rocksalt ZrN, ε_[111] = +1%, uniaxial by GGA-PBEsol => lattice constant a 4.558 Å, density 7.383 g/cm³, mean distance to the nearest neighbour 2.279 Å, shortest distance from N to its first shell of neighbours 2.279 Å, longest distance from N to its first shell of neighbours 2.279 Å, mean transverse strain -0.290 % [observed: unstrained ZrN (fcc, Fm-3m): density = 7.32 g/cm³; unstrained ZrN (rocksalt, Fm-3m): a = 4.585 Å (diffraction)]
Ti2Nb3CN4 (Immm, orthorhombic) by GGA-PBEsol => lattice constant a 3.047 Å, lattice constant b 4.319 Å, lattice constant c 15.39 Å, density 7.258 g/cm³, mean distance to the nearest neighbour 2.146 Å
CoI2 (C2/m, monoclinic) by rVV10 => lattice constant a 14.20 Å, lattice constant b 3.920 Å, lattice constant c 6.916 Å, density 6.094 g/cm³, mean distance to the nearest neighbour 2.698 Å, β of the conventional cell 117.7 ° [observed: CoI2 (β): density = 5.45 g/cm³ (298 K)]
YCoSn4 (Cmmm, orthorhombic) by GGA-PBE => lattice constant a 4.386 Å, lattice constant b 29.02 Å, lattice constant c 4.407 Å
Ag5Pb2O6 (P-31m, trigonal), ε_[0001] = -1.2%, uniaxial by GGA-PBE => lattice constant a 6.085 Å, lattice constant c 6.424 Å, density 8.461 g/cm³, mean distance to the nearest neighbour 2.175 Å, shortest distance from Ag to its first shell of neighbours 2.118 Å, longest distance from Ag to its first shell of neighbours 2.326 Å [observed: unstrained Ag5Pb2O6 (P-31m): a = 5.932, c = 6.41 Å (diffraction)]
InNbO2S2 (P21, monoclinic), (001) biaxial strain, ε = +0.8% by GGA-PBEsol => lattice constant a 5.794 Å, lattice constant b 5.730 Å, lattice constant c 5.788 Å, density 5.280 g/cm³, mean distance to the nearest neighbour 2.169 Å, shortest distance from S to its first shell of neighbours 2.550 Å
ordered In0.5Al0.5P (P3m1, trigonal), (0001) biaxial strain, ε = +0.5% by GGA-PBE => lattice constant a 4.061 Å, lattice constant c 13.28 Å, density 3.567 g/cm³, mean distance to the nearest neighbour 2.450 Å, shortest distance from P to its first shell of neighbours 2.383 Å, longest distance from P to its first shell of neighbours 2.586 Å
TaTi2SnSe8 (P2/m, monoclinic) by r2SCAN+D3(BJ) => lattice constant a 6.452 Å, lattice constant b 3.599 Å, lattice constant c 12.14 Å, density 6.049 g/cm³, mean distance to the nearest neighbour 2.583 Å, β of the conventional cell 90.38 °
Mn2Ga7Pb3 (C2/c, monoclinic) by GGA-PBE => lattice constant a 9.713 Å, lattice constant b 10.16 Å, lattice constant c 9.996 Å, β of the conventional cell 94.20 °
ZrVAl6 (P4/mmm, tetragonal) by GGA-PBEsol => lattice constant a 4.023 Å, lattice constant c 7.823 Å, density 3.988 g/cm³, mean distance to the nearest neighbour 2.751 Å, shortest distance from Zr to its first shell of neighbours 2.845 Å, longest distance from Zr to its first shell of neighbours 2.895 Å
RbMgFeF6 (Imma, orthorhombic) by PBE+U => lattice constant a 7.286 Å, lattice constant b 7.456 Å, lattice constant c 10.45 Å
Ti10V3Ge (P63/mmc, hexagonal) by GGA-PBE => lattice constant a 7.944 Å, lattice constant c 8.542 Å
Na2CoF5 (C2/c, monoclinic) by PBE+U => lattice constant a 11.54 Å, lattice constant b 5.501 Å, lattice constant c 7.526 Å, β of the conventional cell 113.6 °
ordered AlP0.6As0.4 (R3m, rhombohedral), (0001) biaxial strain, ε = +4.5% by GGA-PBEsol => lattice constant a 4.104 Å, lattice constant c 47.00 Å, density 2.744 g/cm³, mean distance to the nearest neighbour 2.409 Å, shortest distance from P to its first shell of neighbours 2.373 Å, longest distance from P to its first shell of neighbours 2.467 Å
Mn6SnP4 (P-6m2) by GGA-PBE => lattice constant a 6.922 Å, lattice constant c 3.305 Å
Sr2HfSnO6 (I4/m, tetragonal) by r²SCAN => lattice constant a 5.717 Å, lattice constant c 8.229 Å, density 7.018 g/cm³, mean distance to the nearest neighbour 2.171 Å
Li4SrSe2Br2 (P4/mmm, tetragonal) by GGA-PBE => lattice constant a 4.555 Å, lattice constant c 11.32 Å, density 3.063 g/cm³, mean distance to the nearest neighbour 2.645 Å, shortest distance from Br to its first shell of neighbours 2.870 Å, longest distance from Br to its first shell of neighbours 3.221 Å
WMoN2 (Imm2), +1% uniaxial strain along [100] by r²SCAN => lattice constant a 2.892 Å, lattice constant b 5.724 Å, lattice constant c 4.950 Å, density 12.48 g/cm³, mean distance to the nearest neighbour 2.165 Å, shortest distance from Mo to its first shell of neighbours 2.162 Å
ordered Ga0.2Al0.8P (Cm, monoclinic), (001) biaxial strain, ε = +1% by GGA-PBEsol => lattice constant a 12.94 Å, lattice constant b 3.903 Å, lattice constant c 9.455 Å, density 2.676 g/cm³, mean distance to the nearest neighbour 2.371 Å, shortest distance from Al to its first shell of neighbours 2.371 Å
SmLaCrGa6 (F-43m, cubic) by GGA-PBE => lattice constant a 8.984 Å, density 6.958 g/cm³, mean distance to the nearest neighbour 2.680 Å
Zr5TaC4 (P3m1, trigonal) by r²SCAN => lattice constant a 3.300 Å, lattice constant c 16.36 Å, density 7.372 g/cm³, mean distance to the nearest neighbour 2.250 Å, shortest distance from Zr to its first shell of neighbours 2.237 Å, longest distance from Zr to its first shell of neighbours 2.410 Å
BiAlS3 (R3c, rhombohedral), external pressure of 0.5 GPa by GGA-PBEsol => lattice constant a 6.608 Å, lattice constant c 16.48 Å, density 5.311 g/cm³, mean distance to the nearest neighbour 2.455 Å, shortest distance from Al to its first shell of neighbours 2.381 Å, longest distance from Al to its first shell of neighbours 2.480 Å
Ni2Ag3Cu2Ga (Pmmm, orthorhombic) by GGA-PBE => lattice constant a 3.824 Å, lattice constant b 4.055 Å, lattice constant c 7.317 Å, density 9.335 g/cm³, mean distance to the nearest neighbour 2.621 Å
PdPtGe (Pm, monoclinic), (010) biaxial strain, ε = -1.6% by GGA-PBE => lattice constant a 6.634 Å, lattice constant b 3.636 Å, lattice constant c 6.671 Å, density 13.33 g/cm³, mean distance to the nearest neighbour 2.522 Å, shortest distance from Pt to its first shell of neighbours 2.462 Å